First-principles data

GaB3As3Sb in Pmm2, No. 25; DFT-PBEsol; B_0: 108 GPa
La2YTiO6 in P3m1; DFT-PBEsol (remark: doubtful); maximum spin magnetic moment on a single atom: 0.838 μB
Sb2Se2Te, sheet; HSE06@PBE (remark: doubtful); EA: 4.63 eV
Na4CdTl3 in P-4m2, -2% biaxial strain in the (100) plane; revPBE; electronic DOS in a window of about ±0.2 eV centered on the Fermi energy: 0.291 states/eV per atom; E_strained − E_unstrained: 2.840 meV atom⁻¹; mean in-plane normal stress in the tension-positive convention: -0.853 GPa
Mn2PI in R-3m, on the lattice of Mn2PBr; DFT (r2SCAN); net magnetization: 1.51 μ_B/atom
WRu in P4/mmm, No. 123; PW91; electronic DOS in a window of about ±0.2 eV centered on the Fermi energy: 1.019 states/eV per atom; mean Fermi velocity ⟨v_F⟩: 5.864 10⁵ m/s
ZrSi2-type hafnium disilicide; DFT (r2SCAN); E_form: -0.56 eV atom⁻¹
Li3Cd in Fm-3m, No. 225, +1.5% uniaxial deformation along [111]; DFT (LDA); E_strained − E_unstrained: 0.661 meV atom⁻¹; uniaxial stress (+ tensile, − compressive): 0.854 GPa
FeCoB2 in P2_1/m, No. 11, under biaxial strain of +0.8% in the (001) plane; PET-OMat-S (machine-learned potential); atomic volume: 7.9 Å³/atom
ZrTaC2 in R-3m, No. 166; MACE-MPA-0 (machine-learned potential); atomic volume: 12.0 Å³/atom
SrCaScReO6 in F-43m, No. 216; MACE-MPA-0 (machine-learned potential); atomic volume: 13.1 Å³/atom
beta-indium monoselenide in P6_3/mmc, No. 194, under biaxial strain of -0.8% in the (0001) plane; DFT (LDA) (remark: without LO-TO splitting); top zone-centre optical mode: 232 cm⁻¹; vs observed: unstrained InSe (P63/mmc): highest zone-centre phonon = 227 cm⁻¹ (micro-Raman at room temperature)
Hf2Nb3 in Fmmm, No. 69, under biaxial strain of +1.5% in the (100) plane; DFT-PBE; unit cell dimension a: 3.312 Å; lattice constant b: 4.997 Å; unit-cell parameter c: 23.92 Å; density ρ: 10.66 g/cm³; average nearest-neighbor distance: 2.842 Å; shortest center-to-vertex distance in the Nb coordination polyhedron: 2.705 Å
TiMoSi2 in Pmn21; DFT-PBEsol; electronic DOS in a window of about ±0.2 eV centered on the Fermi energy: 0.491 states/eV per atom
vanadium disulfide, sheet, +1.5% in-plane uniaxial strain perpendicular to the shortest lattice vector; DFT (r2SCAN); electronic DOS in a window of about ±0.2 eV centered on the Fermi energy: 0.795 states/eV per atom; E_strained − E_unstrained: 2.017 meV atom⁻¹; σ_2D (uniaxial, tensile positive): 1.376 N/m
barium tin oxide in R-3, No. 148; HSE06@PBE; calculated energy gap: 4.34 eV; vs observed: BaSnO3 (cubic perovskite, Pm-3m): band gap = 2.99 eV (single crystal, 297 K, indirect, optical transmission)